Computed values

Crystal & Space group & System & Method & Remark & Result & experiment \\
\hline
ZnMn4S2Te3 & R3m & - & PET-OMat-S (machine-learned potential) & - & volume per atom 27 Å^3/atom & - \\
InSe & C2/m, No. 12 & under uniaxial strain of -1.5% in the [001] direction & HSE06+D3 & - & maximum first-shell bond length around selenium 2.672 Å; average strain perpendicular to the loading direction 0.205 % & - \\
BeZnTe₂ & Pmc2₁, No. 26 & - & DFT-PBEsol & - & direction-averaged hole mass mh (harmonic mean) 0.320 m0; isotropic shear modulus μ (Hill approximation) 30.59 GPa; isotropic Young's modulus in the Voigt–Reuss–Hill (VRH) scheme 77.42 GPa; total-energy difference E − E_P4̄m2 -1.88 meV per atom; Voigt-Reuss-Hill Poisson ratio ν_VRH 0.266 & - \\
ZrGe2S2Se4 & C2 & - & rVV10 & - & volume per atom 24 Å^3/atom & - \\
SrGaB₂O₆ & R3̄, No. 148 & biaxial ε∥ = +1%, (0001) plane & hybrid DFT (HSE06) & - & volume per atom 11 Å^3/atom & - \\
Si & Ia3̄, No. 206 & under 8 GPa & DFT-PBEsol & - & bulk modulus B 124 GPa & Si (Si-III (bc8), Ia-3): bulk modulus = 117 GPa (pressure derivative fixed at 5, compression) \\
HfPt & P4/nmm, No. 129 & - & SOGGA & - & formation energy -0.9 eV per atom & HfPt (Cmcm): formation enthalpy = -1.171 eV/atom (experimental value quoted from Gachon et al.) \\
In₂B₂As₃Sb & Cm, No. 8 & - & hybrid DFT (HSE06) & - & density of states within about 0.4 eV of the Fermi energy 0.088 states/eV per atom & - \\
LaCu₂BiO₂S₂ & P4mm, No. 99 & - & DFT (LDA) & without LO-TO splitting & top zone-centre optical mode 462 1/cm & - \\
In₂Ge₂ScGaTe₆ & C2, No. 5 & - & DFT (r2SCAN) & - & volume per atom 29 Å^3/atom & - \\
HgZnSSe & P3m1, No. 156 & biaxial ε∥ = +2%, (0001) plane & DFT (r2SCAN) & - & calculated Eg (direct) 0.319 eV & - \\
RhInO₄ & P2₁/c, No. 14 & - & DFT-PBEsol & - & density of states within about 0.4 eV of the Fermi energy 0.646 states/eV per atom; isotropic shear modulus μ (Hill approximation) 71.80 GPa; isotropic Young's modulus in the Voigt–Reuss–Hill (VRH) scheme 188.9 GPa; Voigt-Reuss-Hill Poisson ratio ν_VRH 0.316; speed of sound (longitudinal, polycrystalline) 6.278 km s⁻¹; transverse wave speed cT in a polycrystalline solid 3.258 km s⁻¹ & - \\